Simulation summary

Compound  Space group  System  Method  Remark  Result  measured
FeNiHf₂O₆  R3  -  HSE06  -  magnetization M 0.60 μB per atom  -
RhFeBi2O8  Cmmm  -  OFR2  -  magnetization M 0.40 μB per atom  -
strontium indate  C2/m  in the SrBi₂O₄ lattice  HSE06+D3(BJ)  -  computed bandgap 1.91 eV  unstrained SrIn2O4 (tunnel structure, Pnma): band gap = 3.6 eV
NbMoRu₂Co₂  Cm  -  r2SCAN  -  distance from niobium to the closest atom in its first coordination shell 2.546 Å; maximum distance from Nb to its first-shell neighbors 2.962 Å  -
Co₂Ag₂CuNi  C2/m  -  r2SCAN  -  computed bandgap 0.00 eV  -
PbLaAlS₄  P2₁/m  -  PBEsol  doubtful  harmonic average of the effective mass of holes over crystal directions 0.792 m_e  -
InGaN2  P-3m1  -  r2SCAN  -  optical transition energy (median) 6.081 eV  -
Cd5SnS5Se  P3m1  -  HSE12  -  computed bandgap 0.00 eV  -
Nb₂MoAl₁₂  Cm  uniaxial [010] strain of -1%  r2SCAN  -  lattice constant a 5.326 Å; lattice constant b 17.76 Å; c-axis lattice parameter 5.275 Å; calculated density 4.090 g cm⁻³; average nearest-neighbor distance ⟨dNN⟩ 2.643 Å; distance from molybdenum to the closest atom in its first coordination shell 2.583 Å  -
wurtzite-stannite Cu₂CdSiSe₄  -  -  LDA  doubtful: the gap is so narrow that the bands may be inverted  harmonic average of the effective mass of holes over crystal directions 0.164 m_e  -
Zr₈W  I4/mmm  -1% isotropic strain within the (001) plane  PBEsol  -  volume per atom 21.0 A^3/atom  -
MgAl2O4  Cmcm  -  r2SCAN  -  GH 137.5 GPa; VRH-averaged elastic modulus E 341.7 GPa; VRH Poisson's ratio 0.243; longitudinal wave speed cL in a polycrystal 10.09 km/s; shear sound speed (polycrystalline) 5.880 km/s  MgAl2O4 (Fd-3m): shear modulus = 108.2 GPa (300 K, isotropic average from single-crystal moduli), Poisson's ratio = 0.27 (294 K, impulse excitation of vibration); MgAl2O4 (spinel, Fd-3m): Young's modulus = 238 GPa (ceramic, 5% porosity), longitudinal speed of sound = 9.95 km/s, transverse speed of sound = 5.65 km/s (isotropic polycrystalline average)
sodium hexafluoroplatinate  P3̄m1  -  rev-vdW-DF2  doubtful  electron band mass 1.74 m_e  -
NpSi  P2₁/m  +1.5% isotropic strain within the (100) plane  MS-B86bl  -  density of states N(E) averaged over approximately EF ± 0.4 eV 2.179 states/eV per atom; maximum spin magnetic moment on a single atom 3.596 μ_B  -
Ga₂InP₂As  Pmm2  -  PET-MAD-S 1.6 (machine-learned potential)  -  E_form -0.43 eV/atom  -
Bi₂SO₅  P1  at 5 GPa  mBJ  -  computed bandgap 3.39 eV  -
CoRh  P4/nmm  -  LDA  -  ⟨vF⟩ 3.168 10⁵ m/s; spin polarisation in the vicinity of the Fermi level -4.28 %; GH 152.9 GPa; VRH-averaged elastic modulus E 387.7 GPa; C11 510.4 GPa; C12 133.8 GPa  -
AuTaF₆  P4₂/mcm  -  PBEsol  -  computed bandgap 1.61 eV  -
In2Ga2SSe5  Cm  -  PBE0  -  computed bandgap 1.71 eV  -
Pb₂YNbO₆  C2/m  +2.4% isotropic strain within the (001) plane  HSE06  -  computed bandgap 3.10 eV  -
chloranil (C₆Cl₄O₂)  -  at 1.5 GPa  r2SCAN+rVV10  -  harmonic average of the effective mass of holes over crystal directions 1.922 m_e  -
V₃Mn₄Ga  R3̄m  in the V₃Mn₄Si lattice  r2SCAN  doubtful  density of states N(E) averaged over approximately EF ± 0.2 eV 0.483 states/eV per atom; spin polarisation in the vicinity of the Fermi level -29.17 %; maximum spin magnetic moment on a single atom 1.956 μ_B  -
Ba₂HgSe₂F₂  P4̄m2  -  WC  -  C13 39.15 GPa; C33 56.96 GPa; C44 30.73 GPa; VRH Poisson's ratio 0.293; longitudinal wave speed cL in a polycrystal 3.532 km/s; shear sound speed (polycrystalline) 1.913 km/s  -
HfTi2Cr2N5  R3m  R3m order with 10% unlike pairs  HSEsol  not the ground state  magnetization M 0.46 μB per atom  -
NbRuIr₂  P4/mmm  -  PBEsol  doubtful: differences from other cells or methods may come from unequal k-meshes, smearings or other settings  GH 192.6 GPa; VRH-averaged elastic modulus E 484.5 GPa; C11 497.1 GPa; C12 251.0 GPa; C13 247.6 GPa; C33 511.1 GPa  -
dimolybdenum nitride  P3̄1m  -  MACE-MPA-0 (machine-learned potential)  -  C44 96.62 GPa; VRH Poisson's ratio 0.370; longitudinal wave speed cL in a polycrystal 6.605 km/s; shear sound speed (polycrystalline) 3.003 km/s; θD from the mean sound velocity 435.5 K  -
ZrICl  C2/m  -  r2SCAN+D3(BJ)  -  volume per atom 27.0 A^3/atom  -
CuGa2Te4  P-42m  -  LDA  -  bulk modulus K 43 GPa  -
GdYAs₂  R3̄m  -  PET-OMat-S (machine-learned potential)  -  bulk modulus K 70 GPa  -
AgNi2AlTe4  I-42m  -  r2SCAN  -  E_form -0.18 eV/atom  -
C₂H₆Cl₂SO  P2₁  -  DD-r2SCANH  -  computed bandgap 5.19 eV  -
Zr₂N₂Te  Immm  +2% isotropic strain within the (001) plane  SOGGA11  -  volume per atom 19.8 A^3/atom  -